Calculated properties

Formula, Symmetry, System, Theory, Remark, Result, measured
SrMgPdGe2, "I-4m2, no. 119", "substitutional In impurity at the Pd site, sublattice concentration 1/5", AM05, -, density of states within about 0.4 eV of the Fermi energy 0.283 states/eV per atom, -
Zr3Rh2AuAl3, "P-62m, no. 189", "(10-10) surface plane, 12.5 Å thick film", r2SCAN+SOC, doubtful: it includes the strain energy of another functional's geometry, surface formation energy 2.13 J/m^2, -
Sc4HfRu, "P4/mmm, no. 123", "(110) surface plane, 4.5 Å thick film", MS-B86bl, -, density of states within about 0.2 eV of the Fermi energy 1.319 states/eV per atom, -
Zr2TiAl3, "P6_3/mmc, no. 194", -, PBEsol+DMFT, -, largest paramagnetic-state d-shell local moment at long times 0.338 μ_B; largest equal-time local magnetic moment of any d shell 1.670 μ_B; quasiparticle mass enhancement 1.124, -
FePdP, "P4/nmm, no. 129", "(100) surface plane, 5.4 Å thick film", PBEsol, -, net magnetization 0.57 μB per atom, -
ScZnIn, P-62m, "(10-10) surface, 19.7 Å film", r2SCAN+SOC, -, density of states within about 0.2 eV of the Fermi energy 0.676 states/eV per atom, -
HgSe, C2, -, rev-vdW-DF2, -, unit-cell edge length c 9.833 angstrom; ρ 8.772 g/cm^3, "HgSe (sphalerite, F-43m): density 8.25 g/cm³"
Y3Ir2AgIn3, "P31m, no. 157", "substitutional Pd impurity at the Ir site, sublattice concentration 1/6", rev-vdW-DF2, doubtful: it includes the strain energy of another functional's geometry, ΔE_sub -0.52 eV, -
HfTiV8Si6, "C2, no. 5", -, PBEsol, -, density of states within about 0.4 eV of the Fermi energy 0.791 states/eV per atom, -
Al2PAs, "R3m, no. 160", "neutral As-site vacancy (site 1 of 4), calculated in a cell of 48 atoms", r²SCAN, -, total magnetization of the cell 1 μ_B; maximum local spin moment 0.086 μ_B, -
SrInN, "P4/nmm, no. 129", -, PBEsol, -, density of states within about 0.2 eV of the Fermi energy 0.172 states/eV per atom, -
γ-gallium monoselenide, "R3m, no. 160", "substitutional Zr impurity at the Ga site (site 1 of 2), sublattice concentration 1/14", HSE06+D3(BJ), doubtful, theoretical largest Eg near the Fermi energy 0.759 eV, undoped GaSe (R3m): band gap 2.0 eV
MgHfPt2Sb2, "I-42d, no. 122", "(110) surface plane, 6.7 Å thick film", SCAN+rVV10, doubtful: it includes the strain energy of another functional's geometry, surface formation energy 1.61 J/m^2, -
RbScTe2, "P6_3/mmc, no. 194", -, PBEsol, -, Debye temperature from elastic constants 203.8 K, -
Na2NiFeF7, Imma, -, PBEsol, not the ground state, theoretical energy separation between the highest filled and lowest empty states 0.096 eV, -
Ti, P6/mmm, "As substituting for Ti (11-fold site), 1 in 36", mBEEF, -, density of states within about 0.4 eV of the Fermi energy 1.065 states/eV per atom, -
Sr2HgAsSb, Cmc21, "(010) surface, 16.7 Å film", BLYP+D3, doubtful: it includes the strain energy of another functional's geometry, surface formation energy 0.96 J/m^2, -
SrAg6Zn6, "C2/m, no. 12", "neutral Zn-on-Ag antisite defect (site 2 of 3), calculated in a cell of 26 atoms", GAM, -, density of states within about 0.4 eV of the Fermi energy 0.320 states/eV per atom, -
Ti6InBi, "Pm-3, no. 200", "neutral Bi-on-Ti antisite defect, 32-atom cell, chemical potentials of the pure elements", r²SCAN, -, E_form 0.75 eV, -
AgZn2GaO4, "I-42m, no. 121", "neutral Ga-on-Ag antisite defect, 32-atom cell, chemical potentials of the pure elements", PBEsol, -, E_form -1.20 eV, -
Fe2Co3, -, "(0001) film, around 8 Å thick, {111} surface in the parent cubic setting", HSE06, "doubtful: the cells may be in different spin or electronic states, so their differences needn't come from the stated change", density of states within about 0.2 eV of the Fermi energy 0.173 states/eV per atom; DOS spin polarization near EF 11.63 %, -
La5PSe4, "I4/mmm, no. 139", "neutral Se interstitial, calculated in a cell of 30 atoms", r²SCAN, -, density of states within about 0.4 eV of the Fermi energy 0.513 states/eV per atom, -
thortveitite-type scandium digermanate, -, "(110) surface plane, 5.1 Å thick film", TM, -, theoretical direct band gap 3.889 eV, -
Nb2RhAl3, "P6_3/mmc, no. 194", "(10-10) surface plane, 9.0 Å thick film", HSE06, doubtful: it includes the strain energy of another functional's geometry, surface formation energy 1.97 J/m^2, -